First-principles data

formula & space group & case & functional & result & experiment \\
\hline
InAl$_{2}$ & P$\bar{3}$m1, no. 164 & -2% biaxial strain in the (0001) plane & DFT-PBEsol & theoretical band gap 0.00 eV & - \\
CdGe$_{3}$Zn$_{2}$O$_{6}$ & Cmm2, no. 35 & - & r²SCAN+rVV10 & near-Fermi-level density of states (DOS, window half-width ≈ 0.4 eV) 0.189 states/eV per atom & - \\
Mg$_{4}$CdHgTe$_{6}$ & P1, no. 1 & - & MN15-L & effective mass of electrons 0.19 m_0 & - \\
V$_{5}$AlC$_{2}$ & Immm, no. 71 & - & DFT-r2SCAN & unit-cell edge length a 3.057 angstrom; cell parameter along the b axis 5.414 angstrom; length of lattice vector c 11.05 angstrom; volumetric mass density 5.551 g cm⁻³; average nearest-neighbor distance ⟨d$_{NN}$⟩ 2.167 angstrom & - \\
PbGeO$_{3}$ & Pmmn, no. 59 & - & DFT (LDA) & theoretical band gap 2.35 eV & PbGeO3 (phase not stated): optical gap 3.94 eV (powder, nanostructure, flower-like microstructures of nanorods 100-300 nm wide, optical absorption edge) \\
CuScSeTe & R3m, no. 160 & - & PET-OMat-S (machine-learned potential) & bulk modulus K 50 GPa & - \\
ordered CdS$_{0.5}$Se$_{0.25}$Te$_{0.25}$ & C2, no. 5 & - & PET-MAD-S 1.6+D3(BJ) (machine-learned potential) & bulk modulus K 52 GPa & - \\
C$_{3}$H$_{6}$N$_{10}$Te$_{3}$ & P1, no. 1 & at 2 GPa & rev-vdW-DF2 & theoretical band gap 0.00 eV & - \\
CrPt$_{9}$Cu$_{2}$ & P4/mmm, no. 123 & - & MS1 & net magnetic moment μ 0.24 μB/atom & - \\
WAlO4 & Immm & at 20 GPa & PET-MAD-S 1.6 (machine-learned potential) & average volume per atom 9.4 Å3/atom & WAlO4 (C2/m) at ambient pressure: volume 9.78 Å³/atom (diffraction) \\
NiPtAgCuAl4 & Pmm2 & - & DFT-PBEsol & heat of formation -0.36 eV atom⁻¹ & - \\
ordered Mg$_{0.5}$Hg$_{0.5}$SiP$_{2}$ & I$\bar{4}$, no. 82 & - & DFT (LDA) & orientationally averaged effective hole mass (harmonic average) 0.348 m_0 & - \\